r2SCAN+U gives orthorhombic CoPd2O4 (space group Imma) a total magnetic moment per atom of 0.00 μB/atom.
GGA-PBE gives rhombohedral Ag2FeNbO6 (space group R3) a total magnetic moment per atom of 0.00 μB/atom.
GGA-PBE gives Re3P (space group I-42m) a K0 of 281 GPa.
r²SCAN predicts that orthorhombic Cs2ZnClF3 (space group Pnma) has a theoretical Eg of 5.62 eV.
r2SCAN+rVV10 predicts that PbBi2CuO5 (space group P-4) has a ρ of 9.46 g/cm³, an atomization energy per atom of 3.88 eV/atom and a Fermi-level density of states of 0.058 per eV per atom.
r2SCAN+U predicts that triclinic MnO(OH)2 (manganous acid) (space group P-1) has a total magnetic moment per atom of 0.00 μB/atom.
r²SCAN gives cubic V2TcSi (space group F-43m) a ρ of 7.14 g/cm³, a decomposition energy ΔEd (compound minus competing phases) of 139 meV/atom, an atomization energy per atom of 5.59 eV/atom and a Fermi-level density of states of 0.55 per eV per atom.
r²SCAN gives rhombohedral RbNbF6 (rubidium hexafluoroniobate(V)) (space group R-3) an ε∞ (r2SCAN) of 2.19.
r2SCAN+U predicts that NiF3 (space group P312) has a ρ of 4.65 g/cm³.
r²SCAN gives full-Heusler Ni2HfSn (space group Fm-3m) a ρ of 11.40 g/cm³, a decomposition energy ΔEd (compound minus competing phases) of 71 meV/atom, an atomization energy per atom of 5.21 eV/atom and a Fermi-level density of states of 0.47 per eV per atom. As measured, it has a density of 11.35 g/cm³ (AlCu2Mn type, powder, X-ray density).
r²SCAN gives orthorhombic SiO2 (silicon(IV) oxide) (space group Ima2) a K0 of 29 GPa. In experiments on SiO2 (P42/mnm), the bulk modulus is 300 GPa (polycrystal, ultrasonic velocities and Archimedes density).
r²SCAN gives cubic Ti2CoCu3In2 (space group Pn-3m) a volume per atom of 14.7 A^3/atom.
r2SCANh gives rhombohedral KAg(NO3)2 (silver potassium nitrate) (space group R3) a total magnetic moment per atom of 0.00 μB/atom.
r2SCAN+rVV10 with independent particles and HSE06's gap, at long wavelengths predicts that NiSe6I2 (space group P-1) (gap: HSE06, wavelength: 589, thickness: 500) has a zero-frequency IPA refractive index n(0) of 2.93 and a static birefringence Δn (IPA) of 0.516.
GGA-PBE predicts that tetragonal Ta2Os (space group I4/mmm) has a ρ of 18.14 g/cm³, a decomposition energy ΔEd (compound minus competing phases) of 40 meV/atom, an atomization energy per atom of 8.51 eV/atom and a Fermi-level density of states of 0.70 per eV per atom.
GGA-PBE predicts that monoclinic K4AuTlSn3 (space group Cc) has a ρ of 4.48 g/cm³, a decomposition energy ΔEd (compound minus competing phases) of -22 meV/atom and an atomization energy per atom of 2.32 eV/atom.
HSE gives Na3CuTe2 (space group Ibam) a theoretical Eg of 2.00 eV.
GGA-PBE gives monoclinic Mo2SbS2 (space group P2_1/m) a ρ of 6.48 g/cm³, a decomposition energy ΔEd (compound minus competing phases) of 2 meV/atom, an atomization energy per atom of 4.83 eV/atom and a Fermi-level density of states of 0.37 per eV per atom.
HSE gives CaGeF6 (space group Pna21) a theoretical Eg of 8.75 eV.
r2SCAN+U gives trigonal BiMnAsO6 (space group P312) a total magnetic moment per atom of 0.00 μB/atom.
r2SCAN+rVV10 gives monoclinic LuBiCl6 (space group C2) a formation enthalpy of -1.91 eV/atom.
r2SCAN+rVV10 gives rhombohedral Cs2Ge2I3Br3 (space group R3m) a theoretical Eg of 1.04 eV.
r²SCAN predicts that hexagonal LuCoPb (space group P-62m) has a highest magnetic moment on any atom of 1.50 Bohr magnetons, a Js of 0.09 T, an absolute spin polarisation at the Fermi level of 12 % and an energy of the lowest non-ferromagnetic order relative to the ferromagnetic state of -30 meV per magnetic atom.
r²SCAN predicts that tetragonal Fe2Ga5 (space group P4/mbm) has a ρ of 7.52 g/cm³, a decomposition energy ΔEd (compound minus competing phases) of 63 meV/atom, an atomization energy per atom of 3.40 eV/atom and a Fermi-level density of states of 0.31 per eV per atom.